Computed values

In experiments on YPtBi (F-43m), a = 6.65 Å (half-Heusler, powder X-ray diffraction). At the PBEsol level, half-Heusler YPtBi shows a density of 11.14 g/cm³, a mean distance to the nearest neighbour of 2.879 Å, a lattice constant a of 6.649 Å and a mean distance from the Pt site to its 8 nearest neighbours of 2.879 Å.
At the SevenNet-l3i5+D3(BJ) (machine-learned potential) level, zincblende BP in F$\bar{4}$3m, No. 216 (+2% uniaxial strain parallel to [111]) shows an energy relative to the unstrained cell of 2.640 meV/atom and a uniaxial stress, positive in tension of 3.738 GPa.
According to PET-MAD-S 1.6 (machine-learned potential), CsO in Immm, No. 71 (+1.2% (001) biaxial strain) has an energy relative to the unstrained cell of 1.230 meV/atom and a mean in-plane stress, positive in tension of 0.621 GPa.
According to PET-OMAD-S (machine-learned potential), α-ThSi2-type LaSi2 in I41/amd (remark: without LO-TO splitting) has a highest zone-center phonon frequency of 419 cm-1.
As measured, unstrained BeS (F-43m) has a band gap of 5.5 eV. According to WC, BeS in F$\bar{4}$3m, No. 216 (constrained to the BeSe lattice) has a computed band gap of 3.24 eV.
According to PBE, ZnCO$_3$ in R$\bar{3}$c, No. 167 (constrained to the CdCO$_3$ lattice) has a mean electron effective mass of 0.56 m_e.
At the PBE level, HgZn$_2$SeTe$_2$ in I$\bar{4}$m2, No. 119 shows a volume of 30.6 Å³/atom.
At the PBE level, LaGe$_2$ in I4/mmm, No. 139 shows a density of states within about 0.2 eV of the Fermi level of 0.453 states/eV per atom and a mean Fermi velocity of 6.634 10⁵ m/s.
At the PBE level, Ca$_4$S$_3$O in Pm$\bar{3}$m, No. 221 shows a hole mass (harmonic mean over directions) of 0.749 m_e.
In the lab, SiO2 (P42/mnm) shows a volume of 7.75 Å³/atom (diffraction). At the BKS (force field) level, stishovite (SiO2) in P42/mnm shows a volume of 7.6 Å³/atom.
At the SCAN level, zincblende BeSe in F$\bar{4}$3m, No. 216 (uniaxially strained by +2.4% along [110], zero transverse strain) shows an energy relative to the unstrained cell of 4.681 meV/atom and a uniaxial stress, positive in tension of 3.672 GPa.
According to PBE, antifluorite Li$_2$S has a computed band gap of 3.39 eV.
Measurements on YOF (R-3m) at ambient pressure find a band gap of 7.2 eV (powder). At the HSE06 level, rhombohedral YOF (under 5 GPa) shows a computed band gap of 6.80 eV.
According to PET-MAD-S 1.6 (machine-learned potential), MgPbSe2 in R-3m has a formation energy of -1.04 eV/atom.
According to r2SCAN, NbRh3 in Pm-3m has a bulk modulus of 274 GPa.
According to vdW-DF-cx, TaNbN$_2$ in P4/mmm, No. 123 (constrained to the TaNbC$_2$ lattice) (remark: doubtful) has a mean Fermi velocity of 8.007 10⁵ m/s.